DFT (LDA) predicts that a CsNiCl3-type cesium cadmium tribromide(10-10) slab (slab thickness = 13.2 Å) (remark: doubtful: it includes the strain energy of another functional's geometry) has an E_surf of 0.12 J/m^2. PBE0@PBE gives the (11-20) surface of Ba2HF3 (space group R3m) (6.6 Å film) a calculated bandgap of 4.62 eV. As measured, InP (F-43m) has a surface energy of 0.86 J/m² ((110) face, fracture surface energy). PET-OMAD-S (machine-learned potential) gives a WZ indium monophosphide(10-10) slab (slab thickness = 7.2 Å) an E_surf of 0.60 J/m^2. DFT-PBE predicts that the (10-10) surface of AlInO3 (space group P63/mmc) (5.7 Å film) has a calculated direct gap Eg,dir of 1.427 eV. DFT-PBEsol gives a (001) film of Ti2Zn (about 11 Å thick, with Zr for the outermost Ti) an average nearest-neighbor distance of 2.773 angstrom, a separation of the outermost nuclei along the surface normal of 9.143 angstrom and a distance from a substituted site to the nearest host atom in the film of 2.825 angstrom. DFT-HSE06 gives an InN5Sc4(010) slab (space group Immm) (slab thickness = 9.0 Å) a calculated direct gap Eg,dir of 1.885 eV. DFT-r2SCAN predicts that the (10-11) facet of aluminium diboride (AlB2) (space group P6/mmm) (slab thickness = 12.2 Å) (remark: doubtful: it includes the strain energy of another functional's geometry) has an E_surf of 1.49 J/m^2. In experiments on bulk SiC (3C, F-43m), the smallest direct gap is 6.0 eV (298 K). HSE06@PBE gives a 2H-carborundum(11-20) slab (hydrogen-terminated film, 9.2 Å thick) a calculated direct gap Eg,dir of 3.817 eV. In the lab, bulk In2S3 (beta, tetragonal, I41/amd) shows a band gap of 2.0 eV (single crystal, optical absorption). DFT-PBE predicts that a corundum-type diindium trisulfide(10-11) slab (slab thickness = 8.2 Å) has a calculated bandgap of 1.44 eV. Experimentally, bulk HgS (red HgS, P3121) has a band gap of 2.1 eV. DFT-r2SCAN predicts that a wurtzite mercury(II) sulfide(10-10) slab (slab thickness = 7.2 Å) has a calculated direct gap Eg,dir of 0.912 eV. DFT-PBE gives BaSrHfZrO6 (space group F-43m) a calculated bandgap of 3.42 eV. DFT-PBEsol gives a neutral Ga-on-Pt antisite in BaPtZnGa (space group R3m) (32-atom cell) (remark: doubtful) a N(E) within ~0.4 eV of EF of 0.545 states/eV per atom.